DFT results

Calculations on a neutral Ti vacancy (7-fold site) in Ti<sub>2</sub>Ru<sub>3</sub>Sb<sub>2</sub> (space group R3m, no. 160) (periodic cell with 28 atoms) with HLE17 yield a theoretical energy of the lowest unoccupied state relative to the highest occupied state of 0.000 eV.

Calculations on the AgPS (100) surface (space group Pnma, no. 62) (5.9 Å thick layer) with HSE yield a CBM depth below vacuum of 4.36 eV.

With PET-OMAD-S (machine-learned potential), we obtain for BaMgPb (space group P4/nmm, no. 129) a VRH shear modulus G of 15.89 GPa, a Young's modulus (Voigt–Reuss–Hill average) of 39.60 GPa, an elastic stiffness constant C<sub>11</sub> of 55.53 GPa, an elastic stiffness constant C<sub>12</sub> of 9.15 GPa, an elastic stiffness constant C<sub>13</sub> of 16.01 GPa and an elastic stiffness constant C<sub>33</sub> of 41.19 GPa.

With GGA-PBEsol, we obtain for Cs<sub>2</sub>PbSn<sub>2</sub>Te<sub>4</sub> (space group C2/m, no. 12) a lowest zone-centre optic mode frequency (negative when imaginary) of 33.91 cm⁻¹.

With HSE12, we obtain for TiAg<sub>4</sub> (space group C2/m, no. 12) a density of states N(E) averaged over approximately E<sub>F</sub> ± 0.4 eV of 0.430 states/eV per atom.

Calculations on a freestanding sheet of PdSnS<sub>4</sub> (space group P2/m, no. 10) (1 layer thick) with r²SCAN yield a valence band maximum below the vacuum level of 6.54 eV.

With HSE12s, we obtain for a (110)-oriented slab of MgZrZn<sub>2</sub> (ca. 12 Å thick, outermost magnesium exchanged for lithium) a WF of 4.22 eV.

Calculations on a neutral Ga vacancy (site 1 of 4) in La<sub>2</sub>AgGa<sub>10</sub> (space group C2/m, no. 12) (periodic cell with 26 atoms) with DFT-LDA (remark: doubtful: the k-mesh, or the interpolation on it, may be too coarse) yield a density of states N(E) averaged over approximately E<sub>F</sub> ± 0.4 eV of 0.324 states/eV per atom.

With r2SCAN+SOC, we obtain for Ti substituting for Y in YZn6Ga2 (space group P4/mmm) (1 in 4) a density of states N(E) averaged over approximately E<sub>F</sub> ± 0.4 eV of 0.272 states/eV per atom.

With r2SCAN+D3(BJ), we obtain for PtTa2S6 (space group C2/m) a ΔE<sub>f</sub> of -1.07 eV per atom.

Calculations on SiO2 (space group P1) with r²SCAN yield an atomic volume of 17.1 Å³/atom. Measurements on SiO2 (P1) find a volume of 14.74 Å³/atom (diffraction).

With GGA-PBEsol, we obtain for the L21 GdCu<sub>2</sub>In (110) surface (9.3 Å thick layer) an average nearest-neighbor distance of 2.752 Å, a separation of the film's two opposite outermost atomic planes of 7.546 Å and a separation of the closest pair of atoms of 2.724 Å.

Calculations on the (100) surface of CaZn3Al (space group I4mm) (4.2 Å film) with PET-MAD-S 1.6 (machine-learned potential) yield a surface energy σ of 1.03 J/m².

With r²SCAN, we obtain for potassium pentafluoromanganate(III) (space group P4/mmm, no. 123) (remark: not the ground state) a ΔE<sub>f</sub> of -3.01 eV per atom.

With HSE, we obtain for the Ca<sub>4</sub>IrZn (001) surface (space group C2/c, no. 15) (11.0 Å thick layer) a theoretical E<sub>g</sub> of 0.00 eV.

With r²SCAN, we obtain for the Pd<sub>6</sub>Zn<sub>2</sub>B (111) surface (space group Fm-3m, no. 225) (4.6 Å thick layer) (remark: doubtful) a density of states N(E) averaged over approximately E<sub>F</sub> ± 0.2 eV of 0.405 states/eV per atom.